DFT results

According to MACE-MPA-0 (machine-learned potential), RuCoPbO6 (P-31c) has a shear sound speed (polycrystalline) of 2.423 km s⁻¹ and a θD^el of 344.1 K.

At the HSE06 level, GaB4P4Sb (Imm2) (remark: doubtful) shows a calculated direct gap Eg,dir of 0.397 eV.

At the PET-OMat-S (machine-learned potential) level, LiSbSe2 (R-3m, No. 166) (in the InSbSe2 lattice) shows a bulk modulus B of 16 GPa.

According to PBEsol, Pd4AuCuSn2 (Pmmm, No. 47) (-4.5% equibiaxial strain in (001)) has a minimum optical phonon frequency ω_min at the Γ point (imaginary modes negative) of 51.52 cm⁻¹.

In the lab, VPt3 (phase not stated) at ambient pressure shows an ordered moment of 1 μB (for V, 1.7 K, atomically ordered). At the PBEsol level, L12 VPt3 (at 6 gigapascals) shows an electronic DOS in a window of about ±0.2 eV centered on the Fermi energy of 1.039 states/eV per atom, a Fermi velocity averaged over the Fermi surface of 2.561 10⁵ m/s, a spin polarisation in the vicinity of the Fermi level of 73.40 % and a maximum local spin moment of 1.374 Bohr magnetons.

When USbTe (P4/nmm) is measured, the band gap is 0 eV (a metal, no gap). According to HSE06, USbTe (P4/nmm, No. 129) has a calculated band gap of 0.00 eV.

According to r²SCAN, InGaAlSb3 (Cm, No. 8) (uniaxial [001] strain of +3%, laterally clamped) has a strain energy of 6.665 meV per atom and an axial stress under uniaxial loading (tensile positive) of 2.263 GPa.

According to SevenNet-0 (machine-learned potential), GaAl2P3 (Cc, No. 9) (-1% [100] uniaxial strain) has a volume per atom of 20.8 Å³/atom.

According to PBEsol, Mg3SeTe2 (I-4m2, No. 119) (remark: without LO-TO splitting) has a highest optical phonon frequency at Γ of 294 cm⁻¹.

According to HSE12s+SOC, Hf2Ru2SiGe3 (Amm2) (on the lattice of Hf2Ni2SiGe3) has a calculated band gap of 0.00 eV.

According to r2SCAN+D3(BJ), Li4H16Sb3PC4O12 (P1, No. 1) has a calculated direct gap Eg,dir of 3.954 eV.

According to LDA, CH4N2Se (P-421m, No. 113) (+1% equibiaxial strain in (001)) has a calculated direct gap Eg,dir of 3.438 eV.